Simulation summary

NiSe [Fm-3m, #225] by HISS -> mean atomic volume 14.8 A^3/atom; vs lab value: NiSe (P63/mmc): volume 15.51 Å³/atom (diffraction)
CoNiW2Sb4 [P-3m1] by HSE -> lowest optical phonon frequency at Γ (imaginary shown as negative) 79.99 cm^-1
Zr2HfC2N [P-3m1, #164] by AM05 (remark: doubtful: it includes the strain energy of another functional's geometry) -> formation energy -1.28 eV per atom
Hg6S2SeTe3 [P3m1] by PET-OMat-S (machine-learned potential) -> G_Hill 13.19 GPa, VRH Young's modulus 35.46 GPa, elastic tensor component C11 60.11 GPa, elastic tensor component C12 27.54 GPa, elastic tensor component C13 24.74 GPa, elastic tensor component C33 67.26 GPa
CaAgZnSi2 [I-4m2], +1.5% biaxial strain in the (001) plane by r²SCAN -> εzz (z normal to the (001) plane) -0.898 %
Na2HgSe2 [I4/mmm], -0.8% biaxial strain in the (001) plane by HSE -> computed Eg (direct) 2.307 eV
PtZn2Al [P63/mmc, #194] by r²SCAN -> mean atomic volume 15.4 A^3/atom
Ba2TiMnSe6 [P-3m1] by HSE (remark: not the ground state) -> mean density of states in a window of roughly ±0.2 eV centred on EF 0.139 states/eV per atom, spin polarization near the Fermi level 85.65 %, largest local magnetic moment (spin contribution) 3.708 μB
V4FeNi [P4/mmm] by GGA-PBEsol (remark: without LO-TO splitting) -> highest phonon wavenumber at q = 0 (without LO–TO splitting) 329 cm^-1
ZnV2O6 [C2], +1.5% biaxial strain in the (100) plane, other dimensions held by B3LYP -> computed energy gap 4.36 eV; vs lab value: unstrained ZnV2O6 (C2/m): band gap 2.09 eV (powder, diffuse reflectance)
Y3Sc2AlN6 [Cmmm, #65] by PET-OMAD-S (machine-learned potential) -> lowest optical phonon frequency at Γ (imaginary shown as negative) -286.4 cm^-1
Lu4Te3S3 [Pm] by LDA -> computed energy gap 0.69 eV
In3AlP4 [P3m1] by r²SCAN (remark: without LO-TO splitting) -> highest phonon wavenumber at q = 0 (without LO–TO splitting) 431 cm^-1
BaSe3 [P-421m, #113], +1.2% uniaxial strain along [100] by r²SCAN -> energy relative to the unstrained structure 0.450 meV/atom, longitudinal stress in uniaxial tension (+) or compression (−) 0.407 GPa
Zn3Se2Te [Imm2, #44] by WC -> formation energy -0.48 eV per atom
MgZn2O3 [Immm, #71] by SevenNet-l3i5 (machine-learned potential) -> mean atomic volume 10.0 A^3/atom